First-principles data

Crystal; Space group; System; Method; Remark; Result; lab value
YZrF6; Fm-3m; on the lattice of ScZrF6; HSE06 hybrid DFT; -; calculated E_gap 0.00 eV; -
NbPd6Ga; P4/mmm; on the lattice of NbNi6Ga; BEEF-vdW; -; D(E) averaged from about 0.2 eV below to about 0.2 eV above EF 0.207 states/eV per atom; -
KGaPH; P3m1; -; r2SCAN+D4; -; atomic volume 19.6 Å³/atom; -
Cu3In; I4/mmm; -; r2SCAN+rVV10; -; formation energy per atom 0.01 eV per atom; -
KInO2; P63/mmc; -; r2SCAN meta-GGA; without LO-TO splitting; maximum zone-center phonon frequency (no LO-TO splitting) 515 cm⁻¹; -
AgHg2AlSe4; I-42m; -; r2SCAN meta-GGA; -; atomic volume 27.0 Å³/atom; -
r-boron nitride; R3m; -1.5% uniaxial strain along [11-20]; r2SCAN+rVV10; without LO-TO splitting; maximum zone-center phonon frequency (no LO-TO splitting) 1407 cm⁻¹; unstrained BN (rhombohedral, ABC stacking, R3m): highest zone-centre phonon = 1366 cm⁻¹ (powder, Raman spectroscopy)
Nb2Ti3Ir; R-3m; -; HSE06 hybrid DFT; -; bulk modulus B 183 GPa; -